DFT results

With PBE, we obtain for TaNb2N3 in P-6m2 a V/N of 11.0 A^3/atom. Calculations on VW2SiGe5 in Cm with PBE (remark: doubtful: it includes the strain energy of another functional's geometry) yield a formation energy from the elements of -0.04 eV/atom. With GFN1-xTB (tight binding), we obtain for W3MoSe8 in Imm2 (under uniaxial strain of +3% in the [001] direction) (remark: doubtful) a harmonic mean of the directional hole effective masses of 1.258 m_e. Calculations on Ca3PH3 in Pm-3m with r2SCAN yield a theoretical smallest direct gap of 3.236 eV. In experiments on FeSe (P63/mmc), the volume is 17.06 Å³/atom (diffraction). Calculations on FeSe in P6_3/mmc with rev-vdW-DF2 yield a V/N of 15.3 A^3/atom. Calculations on WS2 in P6_3/mmc (under uniaxial strain of +0.75% in the [1-100] direction) with LDA (remark: doubtful) yield an electron effective mass m* of 0.50 m_e. In experiments on NaTaO3 (Pm-3m), a = 3.88 Å (perovskite). In experiments on NaTaO3 (Pnma), the density is 7.127 g/cm³ (single crystal). With LDA, we obtain for cubic NaTaO3 a lattice constant a of 3.925 Å, a volumetric mass density of 6.920 g cm⁻³, a mean distance to the closest neighbouring atom of 2.125 Å, a shortest O–neighbor distance in the first coordination shell of 1.962 Å and a longest O bond length in the first coordination shell of 1.962 Å. As measured, Ti (P63/mmc) has a volume of 17.66 Å³/atom (diffraction). With LDA, we obtain for α-Ti in P6_3/mmc a V/N of 16.1 A^3/atom. Calculations on CaCu5-type YNi5 with r2SCAN+rVV10 yield a N(E) within ~0.2 eV of EF of 0.724 states/eV per atom, a spin polarization near the Fermi level of -53.22 % and a maximum atom-resolved spin moment of 0.446 μB. Calculations on OsAgS3 in R3c ((0001) plane strained biaxially by -1%) with PBE yield a N(E) within ~0.2 eV of EF of 0.677 states/eV per atom, an E_strained − E_unstrained of 1.297 meV/atom and a ⟨σ∥⟩ (tension positive) of -1.215 GPa. Calculations on CdMnSe2 in Cm ((010) plane strained biaxially by +1.6%) with PBEsol yield a harmonic mean of the directional hole effective masses of 0.957 m_e, a maximum atom-resolved spin moment of 4.158 μB, an E_strained − E_unstrained of 2.636 meV/atom and a ⟨σ∥⟩ (tension positive) of 1.067 GPa. Calculations on a sheet of Sn2Ge2P2IBr with LDA (remark: doubtful) yield an E_vac − E_VBM of 5.50 eV. Calculations on SnSi3 in Pmma (under uniaxial strain of +4.5% in the [010] direction) with r2SCAN+rVV10 (remark: doubtful: the k-mesh, or the interpolation on it, may be too coarse) yield a N(E) within ~0.2 eV of EF of 0.146 states/eV per atom. When Ag2S (P21/c) is measured, the band gap is 0.9 eV (300 K). Calculations on Ag2S in Cmcm with PBEsol+U (remark: doubtful: it relaxed to a cell whose proportions differ from the given one's by over 8%) yield a theoretical smallest direct gap of 0.953 eV. With PBE+U, we obtain for Co2Ni2Nb2O9 in P-3c1 a lattice constant a of 5.193 Å and a c of 14.22 Å. With SevenNet-0 (machine-learned potential), we obtain for La2AlNiO6 in P4/mmm a V/N of 11.4 A^3/atom. With PBE+D3(BJ), we obtain for MgAl2As2 in R-3m an elastic tensor component C33 of 127.3 GPa and an elastic tensor component C44 of 29.29 GPa. Calculations on SnSi3O8 in Cmmm (under uniaxial strain of -1.2% in the [100] direction) with revPBE+D3(BJ) yield a theoretical bandgap energy of 3.54 eV. Calculations on SiGe5 in I-4m2 (under 4.5 GPa pressure) with Tersoff (force field) (remark: without LO-TO splitting) yield a highest Γ-point phonon frequency of 461 cm-1. Calculations on Pb2SSe in R-3m (under uniaxial strain of -1% in the [1-100] direction) with PET-MAD-S 1.6 (machine-learned potential) yield an E_strained − E_unstrained of 0.417 meV/atom and an applied uniaxial stress (σ > 0 for tension) of -0.477 GPa. With HSE06, we obtain for HfGeO4 in P-4m2 a theoretical smallest direct gap of 2.762 eV. With rev-vdW-DF2, we obtain for SrSnS3 in R3m a theoretical bandgap energy of 0.32 eV. Calculations on HfZr2SnO8 in Amm2 (-0.5% biaxial strain in the (010) plane) with PBE yield a V/N of 11.6 A^3/atom. Calculations on Sr3RuFeO6 in R-3c with PBE+U yield a maximum atom-resolved spin moment of 3.850 μB.